Calculated properties

B20 MnSi (space group P213); AM05; lattice constant a 4.462 Å; vs experiment: a = 4.557 Å (cubic)
BaV6O11 (space group #194); BEEF-vdW; volume 11.1 Å³ per atom
tetragonal TlInSe2 (space group I4/mcm); GGA-PBEsol; bulk modulus 30 GPa
B1 lithium bromide; BEEF-vdW, with its ensemble's spread; formation energy -1.58 eV per atom; vs experiment: formation enthalpy -83.9 kcal/mol (NaCl type, 298 K)
cubic Laves phase GdAl2; rev-vdW-DF2; lattice constant a 7.877 Å; vs experiment: a = 7.9 Å (powder)
FeGe(OH)6 (space group #1); r²SCANh; spin moment of Fe 3.51 μB
dipotassium telluride (space group #225), structure from r2SCAN with the rVV10 vdW correction; PBE0; computed least direct gap 3.71 eV
monoclinic tungstia (space group #14), r2SCAN-optimized structure; QSGW; computed least direct gap 4.12 eV; vs experiment: smallest direct gap 3.5 eV (direct optical gap, photoelectrochemical)
wurtzite zinc monoxide; revTPSS; elastic constant C33 194 GPa; elastic constant C44 30.8 GPa; elastic constant C66 33.0 GPa; vs experiment: C33 209.5 GPa (wurtzite, 298 K), C44 42 GPa (wurtzite), C66 44.3 GPa (hexagonal, class 6mm)
L12 NbRh3, r2SCAN-optimized structure; RPA; formation energy -0.55 eV per atom
fcc platinum; optB88-vdW; volume 15.7 Å³ per atom; vs experiment: volume 15.08 Å³/atom (diffraction)
pyrite-type platinum diantimonide; r²SCAN; lattice constant a 6.504 Å; vs experiment: a = 6.442 Å (diffraction)
Ba5Ta4O15 (space group P-3m1); r²SCAN+rVV10, corrected for spin-orbit coupling; computed least direct gap 3.47 eV
AlB2-type CrB2 (space group P6/mmm); LAK; magnetic moment 0.71 μB per atom
orthopyroxene-type manganese metagermanate; BLYP; longitudinal speed of sound 4.42 km/s; transverse speed of sound 2.64 km/s; Debye temperature 366 K; vs experiment: Debye temperature 230 K (orthopyroxene (enstatite type), calorimetric, from heat capacity between 15.6 and 29 K); MnGeO3 (ilmenite structure, R-3): longitudinal speed of sound 6.96 km/s (polycrystal), transverse speed of sound 3.61 km/s (polycrystal)
NaBa4Sb3O12 (space group #229); HSE06+D3; static dielectric constant 21.2; vs experiment: static permittivity 14.8 (cubic, at 1 MHz)
CaWO4 (space group I41/a); B3LYP (remark: of the electrons alone, at long wavelengths); refractive index 1.83; birefringence 0.00684; vs experiment: refractive index 1.9 (scheelite, at 589 nm), size of the birefringence 0.016 (scheelite, single crystal, at 589 nm)
312 MAX phase Ti3GeC2; r²SCAN+rVV10 (remark: the same as without the splitting, since it is a metal in r²SCAN+rVV10); highest phonon at Γ with LO-TO splitting 681 cm⁻¹
Laves phase CsBi2; vdW-DF2; longitudinal speed of sound 2.20 km/s; transverse speed of sound 1.05 km/s; Debye temperature 99.6 K; vs experiment: Debye temperature 123 K (single crystal, calorimetric, low-temperature specific heat)
kyawthuite (bismuth antimonate) (space group #15); LAK; lattice constant a 12.176 Å; lattice constant b 4.961 Å; lattice constant c 5.582 Å; cell angle β 104.56 degrees; vs experiment: b = 4.878 Å (single crystal, single-crystal XRD, on the paper's own axes)
NaCl-type caesium fluoride; RPBE; computed band gap 5.22 eV; vs experiment: band gap 10.0 eV
beryllium hexaaluminate (space group #14); B3LYP; formation energy -3.35 eV per atom; vs experiment: BeAl6O10 (phase not stated): formation enthalpy -5619.1 kJ/mol (298 K)
delafossite silver gallate (space group #166); LDA; bulk modulus 174 GPa; vs experiment: bulk modulus 169 GPa (3-layer polytype, powder, synchrotron XRD to 9.7 GPa)
BaMn2P2 (space group I4/mmm); GGA-PBEsol; bulk modulus 95 GPa
rocksalt strontium monotelluride; HSE06+D3; isotropic shear modulus 24.5 GPa; isotropic Young's modulus 60.8 GPa; isotropic Poisson's ratio 0.240; elastic constant C11 99.8 GPa; elastic constant C12 8.7 GPa; elastic constant C13 8.7 GPa
cubic double perovskite barium zinc tungstate; PBE+D3; volume 13.5 Å³ per atom; vs experiment: volume 13.37 Å³/atom (diffraction)
Nb5Ga3 (space group I4/mcm); B3LYP; formation energy -0.36 eV per atom; vs experiment: formation enthalpy -212 kJ/mol (powder, high-temperature direct synthesis calorimetry)
zircon dysprosium orthovanadate; r²SCAN; elastic constant C33 331 GPa; elastic constant C44 49.9 GPa; elastic constant C66 18.2 GPa; vs experiment: C66 15 GPa (tetragonal I4_1/amd, 298 K, Brillouin scattering)
rocksalt europium monotelluride; LDA; formation energy -1.73 eV per atom; vs experiment: formation enthalpy -389.9 kJ/mol (rock-salt, 298 K)
CoGa2O4 (space group Imma); r²SCAN; computed least direct gap 0.84 eV
cubic Laves phase HfZn2; revPBE+D3; longitudinal speed of sound 4.51 km/s; transverse speed of sound 2.59 km/s; Debye temperature 342 K; vs experiment: Debye temperature 289 K (cubic Laves, MgCu2 type, calorimetric, low-temperature heat capacity)
B2 MgAg (space group #221); BEEF-vdW; lattice constant a 3.371 Å; vs experiment: a = 3.32 Å (B2)